DFT results

Q: What does rev-vdW-DF2 give for GaC (P6_3/mmc) (remark: without LO-TO splitting)?
A: The ω_max(Γ) is 583 1/cm.

Task: estimate the GW (G0W0 from PBE) result for zinc-blende GaN (F-43m).
Answer: computed band gap E_g 2.59 eV
When it is measured, the band gap is 3.23 eV (cubic, 300 K).

Task: estimate the PET-OMat-S (machine-learned potential) result for MoW3GeSi7 (Pm).
Answer: volume 13.9 Å3/atom

Task: estimate the PBE result for Sn6GePb9 (R3m).
Answer: average DOS within approximately ±0.4 eV of the Fermi level 0.281 states/eV per atom

Task: estimate the SCAN result for WNb (Pm-3m).
Answer: average DOS within approximately ±0.2 eV of the Fermi level 0.547 states/eV per atom and Fermi velocity averaged over the Fermi surface 8.701 10⁵ m/s

Task: estimate the PET-MAD-S 1.6+D3(BJ) (machine-learned potential) result for MoSeS (P-3m1) (-1.5% uniaxial strain along [11-20]).
Answer: volume 18.9 Å3/atom

Q: What does PBEsol give for HfZr3O8 (P-4m2) (+0.75% biaxial strain in the (001) plane)?
A: The unit cell dimension a is 3.605 Å, the cell length c is 10.30 Å, the crystal density is 7.199 g/cm^3, the avg. NN distance r_NN is 2.079 Å, the shortest center-to-vertex distance in the O coordination polyhedron is 2.071 Å and the maximum first-shell bond length around oxygen is 2.082 Å.

Task: estimate the HSE06@PBE result for Ga8TeSe7 (P3m1) (-1.6% biaxial strain in the (0001) plane).
Answer: computed band gap E_g 1.11 eV

Q: What does PBE give for TiZrSi2 (Pmmm) (at 3 GPa)?
A: The unit cell dimension a is 3.770 Å, the b is 3.860 Å, the cell length c is 4.392 Å, the crystal density is 5.072 g/cm^3, the avg. NN distance r_NN is 2.698 Å and the shortest center-to-vertex distance in the Si coordination polyhedron is 2.698 Å.

Q: What does PBEsol give for TiZnLa2O6 (R-3) (-2% biaxial strain in the (0001) plane)?
A: The volume is 11.8 Å3/atom.
Experimentally, unstrained TiZnLa2O6 (P21/c) has a volume of 12.33 Å³/atom (diffraction).

Task: estimate the LDA result for BaO (P4/nmm).
Answer: frequency of the lowest Γ-point optical mode (negative values denote imaginary frequencies) 119.1 1/cm

Task: estimate the PBE+U result for Co3Cu9Eu2As7 (P-6).
Answer: unit cell dimension a 9.706 Å and cell length c 3.950 Å